Simulation summary

Measurements on Pd3Ti (Pm-3m) find a volume of 13.94 Å³/atom (diffraction). At the DFT-PBEsol level, Pd3Ti in Pmmn shows an average volume per atom of 14.5 Å3/atom.